Task: estimate the OFR2 result for A15 Cr₃Pt.
Answer: calculated band gap 0.0 eV

Q: What does LMBJ give for SnGeSi₆ [I-4] (superlattice with a 1 + 1 repeat)?
A: The calculated band gap is 1.1 eV.

Q: What does M08-SO give for BaSrCd₂Bi₂H₂ [P2₁/m] (superlattice with a 2 + 2 repeat)?
A: The median energy of the optical transitions is 5.215 eV.

Q: What does optB88-vdW give for Ta₂WMn [P4/mmm]?
A: The density of states within about 0.4 eV of the Fermi level is 0.598 states/eV per atom.

Q: What does PET-MAD-S 1.6 (machine-learned potential) give for VGe₂ [I4/mmm]?
A: The energy of formation is 0.0 eV per atom.

Task: estimate the r²SCAN result for Co₈NiPd [Pmmm] (superlattice with a 1 + 1 repeat).
Answer: net moment 1.6 μB per atom

Q: What does HSE06 give for Y2Si3Ge3 [Amm2] (1 + 1 superlattice)?
A: The calculated band gap is 0.0 eV.

Task: estimate the HSE06 result for BAl2PSb2 [Imm2] (remark: doubtful: it includes the strain energy of another functional's geometry).
Answer: energy of formation 0.0 eV per atom

Q: What does PBEsol give for MoWRhCo [Pmmm] (superlattice with a 2 + 2 repeat)?
A: The volume is 13 Å³ per atom.

Q: What does r2SCAN+rVV10 give for L12 TiZn₃ (remark: doubtful: it includes the strain energy of another functional's geometry)?
A: The energy of formation is -0.2 eV per atom.

Q: What does BLYP give for Cu2ScAlO4 [R-3m] (1 + 1 superlattice)?
A: The elastic constant C44 is 27.00 GPa, the Poisson's ratio (Hill average) is 0.325, the longitudinal speed of sound in a polycrystal is 6.679 km/s, the transverse speed of sound in a polycrystal is 3.402 km/s and the elastic Debye temperature is 494.2 K.

Q: What does mBJ give for KCuC2 [P42/mmc]?
A: The onset of strong absorption (10 per μm) is 2.850 eV, the reflectance at 589 nm is 12.50 %, the refractive index at 589 nm is 2.094, the extinction coefficient at 589 nm is 0.000, the refractive index at 193 nm is 1.460 and the extinction coefficient at 193 nm is 0.440.

Task: estimate the r²SCAN result for Zr₆GeBi₂ [P-6].
Answer: volume 23 Å³ per atom

Q: What does PBEsol give for Ca₂ZrPbO₆ [C2/m]?
A: The energy of formation is -2.6 eV per atom.

Q: What does PBEsol give for CsRbKCu₃AsP [R3m] (superlattice with a 1 + 1 repeat)?
A: The mean electron mass is 0.54 electron masses.

Q: What does r²SCAN give for NaAgCu₂Zr₂S₆ [C2/m] (superlattice with a 2 + 2 repeat)?
A: The volume is 19 Å³ per atom.

Task: estimate the rVV10 result for berndtite (SnS₂) [P-3m1].
Answer: volume 24 Å³ per atom

Task: estimate the MACE-MPA-0 (machine-learned potential) result for Ce₂Co₂SiGeH₂ [P4mm] (superlattice with a 1 + 1 repeat).
Answer: elastic Debye temperature 387.3 K

Task: estimate the MS0 result for Cs₃Cu₂I [P4/mmm] (remark: doubtful: it includes the strain energy of another functional's geometry).
Answer: energy of formation -0.2 eV per atom

Q: What does PBEsol give for Mn₂N [Pnnm]?
A: The energy of formation is -0.4 eV per atom.

Task: estimate the optB88-vdW result for MnNiSi [Pnma] (remark: doubtful: it includes the strain energy of another functional's geometry).
Answer: energy of formation -0.4 eV per atom

Q: What does r2SCAN+SOC give for PbSi₅ [P2₁/m] (remark: doubtful: it includes the strain energy of another functional's geometry)?
A: The energy of formation is 0.2 eV per atom.

Q: What does SevenNet-0 (machine-learned potential) give for MoWCr₁₀ [Pmma] (superlattice with a 2 + 2 repeat)?
A: The shear modulus (Hill average) is 33.91 GPa, the Young's modulus (Hill average) is 96.75 GPa, the Poisson's ratio (Hill average) is 0.426, the longitudinal speed of sound in a polycrystal is 5.438 km/s, the transverse speed of sound in a polycrystal is 1.947 km/s and the elastic Debye temperature is 284.8 K.

Task: estimate the AM05 result for Ba₂CuAs [Fm-3m].
Answer: calculated band gap 0.3 eV

Q: What does rev-vdW-DF2 give for a sheet of Po3Bi2?
A: The electron affinity is 4.6 eV.

Task: estimate the PET-OMat-S (machine-learned potential) result for ScInSe₂ [R3m].
Answer: elastic constant C44 18.37 GPa, highest zone-centre vibration of the computed cell 260.0 cm⁻¹, Poisson's ratio (Hill average) 0.279, longitudinal speed of sound in a polycrystal 3.681 km/s, transverse speed of sound in a polycrystal 2.039 km/s and elastic Debye temperature 228.6 K

Task: estimate the PET-OMAD-S (machine-learned potential) result for BaPt₂CuAgAu [Pma2] (superlattice with a 2 + 2 repeat).
Answer: shear modulus (Hill average) 40.80 GPa, Young's modulus (Hill average) 108.7 GPa, Poisson's ratio (Hill average) 0.333, longitudinal speed of sound in a polycrystal 3.564 km/s, transverse speed of sound in a polycrystal 1.785 km/s and elastic Debye temperature 222.0 K

Task: estimate the HSE06 result for WFePt₂ [P4/mmm].
Answer: net moment 0.9 μB per atom

Q: What does HSE06 give for BaCaAg₄ [Pmmm] (superlattice with a 1 + 1 repeat)?
A: The density of states within about 0.4 eV of the Fermi level is 0.321 states/eV per atom.

Task: estimate the LDA result for Sr₄SeSTe₂ [Pmm2].
Answer: hole mass (harmonic mean over directions) 0.385 m_e

Q: What does r²SCAN give for L12 TaRh3 [Pm-3m]?
A: The volume is 14 Å³ per atom.
When it is measured, the volume is 14.38 Å³/atom (diffraction).

Q: What does PBEsol give for CuSiAsS [R3m]?
A: The volume is 19 Å³ per atom.